First-principles data

[r²SCAN] Y3GaSe4S2 in P1, (001) biaxial strain, ε = +2.4%: lattice constant a = 6.814 Å, b = 8.954 Å, c lattice constant = 8.653 Å, D_calc = 4.622 g/cm³, average nearest-neighbor distance = 2.566 Å, min. Ga–1NN distance = 2.298 Å
[r²SCAN] Ag13In3 in Amm2, -1% [100] uniaxial strain: lattice constant a = 8.319 Å, b = 8.320 Å, c lattice constant = 8.372 Å, D_calc = 10.01 g/cm³, average nearest-neighbor distance = 2.900 Å, min. In–1NN distance = 2.888 Å
[PBEsol] Rb2KNbO4 in I-42m: lattice constant a = 5.665 Å, c lattice constant = 11.44 Å, D_calc = 3.318 g/cm³, average nearest-neighbor distance = 2.178 Å
[r²SCAN] C4H10Cl2N6O4Zn in P2_1/c, pressurized to 2 GPa: lattice constant a = 7.974 Å, b = 7.200 Å, c lattice constant = 11.30 Å, D_calc = 2.207 g/cm³, average nearest-neighbor distance = 1.210 Å, min. H–1NN distance = 1.011 Å [experiment: C4H10Cl2N6O4Zn (P21/c): a = 8.02, b = 7.26, c = 11.54 Å (X-ray diffraction, on the paper's own axes)]
[PBEsol] Fe6PtPdNi2 in P4mm: lattice constant a = 2.649 Å, c lattice constant = 17.08 Å, D_calc = 10.45 g/cm³, average nearest-neighbor distance = 2.495 Å, min. Ni–1NN distance = 2.442 Å, distance from nickel to the furthest atom in its first coordination sphere = 2.649 Å
[r²SCAN] Zr2PtNiSi4 in Cmc21, +2.25% biaxial strain in the (001) plane: lattice constant a = 6.187 Å, b = 14.09 Å, c lattice constant = 5.939 Å, D_calc = 7.040 g/cm³, average nearest-neighbor distance = 2.491 Å, min. Si–1NN distance = 2.375 Å
[HSE06] CaGe2O5 in P-1, (001) biaxial strain, ε = -2.25%: lattice constant a = 5.333 Å, b = 5.396 Å, c lattice constant = 6.929 Å, D_calc = 4.971 g/cm³, average nearest-neighbor distance = 1.825 Å, min. O–1NN distance = 1.734 Å [experiment: CaGe2O5 (P-1): c = 6.862 Å (powder X-ray diffraction, on the paper's own axes); unstrained CaGe2O5 (phase not stated): density = 4.86 g/cm³]
[r²SCAN+D3(BJ)] W3ZrS7Te in P3m1, (0001) biaxial strain, ε = +1.6%: lattice constant a = 3.355 Å, c lattice constant = 24.99 Å, D_calc = 6.782 g/cm³, average nearest-neighbor distance = 2.487 Å, min. S–1NN distance = 2.426 Å, distance from sulfur to the furthest atom in its first coordination sphere = 2.526 Å
[rev-vdW-DF2] InAl3N3Sb in P3m1: lattice constant a = 3.142 Å, c lattice constant = 14.11 Å, D_calc = 4.950 g/cm³, average nearest-neighbor distance = 2.056 Å
[rVV10] C22H12N2O2S in P-1: lattice constant a = 7.109 Å, b = 10.51 Å, c lattice constant = 10.60 Å, D_calc = 1.581 g/cm³, average nearest-neighbor distance = 1.207 Å, min. O–1NN distance = 1.458 Å [experiment: a = 7.175, b = 10.612, c = 10.682 Å (173.1 K, X-ray diffraction, on the paper's own axes)]
[PBEsol] FePt4PdP in P4/mmm: lattice constant a = 3.886 Å, c lattice constant = 6.770 Å, D_calc = 15.81 g/cm³, average nearest-neighbor distance = 2.515 Å
[r²SCAN] Mg2In3MnS8 in R-3m, pressurized to 1 GPa: lattice constant a = 7.550 Å, c lattice constant = 18.24 Å, D_calc = 3.898 g/cm³, average nearest-neighbor distance = 2.476 Å, min. S–1NN distance = 2.423 Å, distance from sulfur to the furthest atom in its first coordination sphere = 2.614 Å
[PBEsol] Mo4MnGaSe8 in F-43m, (111) biaxial strain, ε = -2%: lattice constant a = 10.37 Å, D_calc = 6.804 g/cm³, average nearest-neighbor distance = 2.357 Å, min. Mo–1NN distance = 2.412 Å, distance from molybdenum to the furthest atom in its first coordination sphere = 2.422 Å, strain along the (111) plane normal = 2.148 %
[r²SCAN] BaScB2O6 in R-3: lattice constant a = 5.195 Å, c lattice constant = 16.84 Å, D_calc = 3.796 g/cm³, average nearest-neighbor distance = 1.592 Å, min. Ba–1NN distance = 2.940 Å, distance from barium to the furthest atom in its first coordination sphere = 3.380 Å
[r²SCAN] NbWMn4 in P-3m1: lattice constant a = 4.728 Å, c lattice constant = 7.758 Å, D_calc = 10.98 g/cm³, average nearest-neighbor distance = 2.457 Å, min. W–1NN distance = 2.718 Å, distance from tungsten to the furthest atom in its first coordination sphere = 2.904 Å
[r²SCAN] rutile VO2 in P42/mnm: lattice constant a = 4.544 Å, c lattice constant = 2.837 Å, D_calc = 4.702 g/cm³, average nearest-neighbor distance = 1.914 Å, min. V–1NN distance = 1.914 Å, distance from vanadium to the furthest atom in its first coordination sphere = 1.929 Å [experiment: a = 4.53, c = 2.869 Å (rutile, tetragonal high-temperature phase), density = 4.65 g/cm³ (C4 (rutile type))]
[HSE06] alpha-silver gallium oxide in R-3m: lattice constant a = 3.002 Å, c lattice constant = 18.57 Å, D_calc = 7.202 g/cm³, average nearest-neighbor distance = 2.025 Å, min. Ag–1NN distance = 2.096 Å, distance from silver to the furthest atom in its first coordination sphere = 2.096 Å [experiment: a = 2.989, c = 18.534 Å (3-layer polytype, powder)]
[r²SCAN] Sr2Zn4GeSi3 in P-4m2, (001) biaxial strain, ε = -1%: lattice constant a = 4.258 Å, c lattice constant = 10.54 Å, D_calc = 5.155 g/cm³, average nearest-neighbor distance = 2.649 Å, min. Ge–1NN distance = 2.565 Å, distance from germanium to the furthest atom in its first coordination sphere = 2.565 Å
[PBEsol] CuAl2O4 (copper aluminate) in Fd-3m, -0.5% [111] uniaxial strain: lattice constant a = 8.079 Å, D_calc = 4.572 g/cm³, average nearest-neighbor distance = 1.916 Å, min. O–1NN distance = 1.910 Å, distance from oxygen to the furthest atom in its first coordination sphere = 1.948 Å, avg. transverse strain ε_T = 0.163 % [experiment: unstrained CuAl2O4 (Fd-3m): a = 8.083 Å (X-ray diffraction); unstrained CuAl2O4 (spinel, Fd-3m): density = 4.625 g/cm³ (X-ray density)]
[r²SCAN] TiCuAl in Imma: lattice constant a = 4.949 Å, b = 5.079 Å, c lattice constant = 6.909 Å, D_calc = 5.293 g/cm³, average nearest-neighbor distance = 2.607 Å
[r²SCAN] FeNi9Cu2 in P4/mmm, +1.2% [001] uniaxial strain: lattice constant a = 3.495 Å, c lattice constant = 10.60 Å, D_calc = 9.120 g/cm³, average nearest-neighbor distance = 2.471 Å, min. Fe–1NN distance = 2.471 Å, distance from iron to the furthest atom in its first coordination sphere = 2.478 Å
[r²SCAN] YTaO4 (yttrium tantalate) in P-4m2, pressurized to 7.5 GPa: lattice constant a = 3.536 Å, c lattice constant = 5.288 Å, D_calc = 8.385 g/cm³, average nearest-neighbor distance = 2.095 Å, min. O–1NN distance = 2.021 Å, distance from oxygen to the furthest atom in its first coordination sphere = 2.534 Å [experiment: YTaO4 (phase not stated) at ambient pressure: density = 7.5 g/cm³ (Nb-activated phosphor)]
[r²SCAN] CaAg2SnSe4 in I-42m: lattice constant a = 6.423 Å, c lattice constant = 11.37 Å, D_calc = 4.887 g/cm³, average nearest-neighbor distance = 2.616 Å
[r²SCAN] BaSrSn4 in P2/m: lattice constant a = 5.550 Å, b = 4.647 Å, c lattice constant = 8.031 Å, D_calc = 5.611 g/cm³, average nearest-neighbor distance = 3.087 Å, β angle of the conventional unit cell = 90.19 deg
[r²SCAN] Hf2NbFe4Ge4 in Immm, spins ferromagnetic: lattice constant a = 3.951 Å, b = 6.560 Å, c lattice constant = 12.76 Å, D_calc = 9.678 g/cm³, average nearest-neighbor distance = 2.480 Å
[HSE06+D3] MgSn2O3 in C2/m, (001) biaxial strain, ε = -3%: lattice constant a = 9.522 Å, b = 5.225 Å, c lattice constant = 8.176 Å, D_calc = 5.414 g/cm³, average nearest-neighbor distance = 2.045 Å, min. Mg–1NN distance = 1.989 Å
[r²SCAN+rVV10] MnSnS4 in P2/m, spins ferromagnetic: lattice constant a = 5.702 Å, b = 3.535 Å, c lattice constant = 6.131 Å, D_calc = 4.057 g/cm³, average nearest-neighbor distance = 2.411 Å, β angle of the conventional unit cell = 90.31 deg
[r²SCAN] BaCaAl4Se4Te4 in C222, +1.5% [010] uniaxial strain: lattice constant a = 6.496 Å, b = 11.83 Å, c lattice constant = 11.43 Å, D_calc = 4.203 g/cm³, average nearest-neighbor distance = 2.601 Å, min. Al–1NN distance = 2.384 Å
[r²SCAN] KGaGeO4 in I-4, I-4 order with 100% unlike pairs: lattice constant a = 5.499 Å, c lattice constant = 7.456 Å, D_calc = 3.615 g/cm³, average nearest-neighbor distance = 1.903 Å
[r²SCAN] Nb5Si3 (pentaniobium trisilicide) in I4/mcm, (110) biaxial strain, ε = -1.2%: lattice constant a = 6.573 Å, c lattice constant = 11.74 Å, D_calc = 7.189 g/cm³, average nearest-neighbor distance = 2.551 Å, min. Nb–1NN distance = 2.569 Å, distance from niobium to the furthest atom in its first coordination sphere = 3.227 Å [experiment: unstrained Nb5Si3 (tetragonal, I4/mcm): a = 6.57, c = 11.881 Å; unstrained Nb5Si3 (β, I4/mcm): density = 7.19 g/cm³ (X-ray)]
[HSE06] Cd3Hg2S5 in Imm2, (001) biaxial strain, ε = -0.75%: lattice constant a = 4.146 Å, b = 20.71 Å, c lattice constant = 5.973 Å, D_calc = 5.818 g/cm³, average nearest-neighbor distance = 2.550 Å, min. S–1NN distance = 2.547 Å
[PBEsol] FeCo2Ni in I-4m2: lattice constant a = 3.492 Å, c lattice constant = 6.929 Å, D_calc = 9.135 g/cm³, average nearest-neighbor distance = 2.460 Å, min. Ni–1NN distance = 2.460 Å, distance from nickel to the furthest atom in its first coordination sphere = 2.469 Å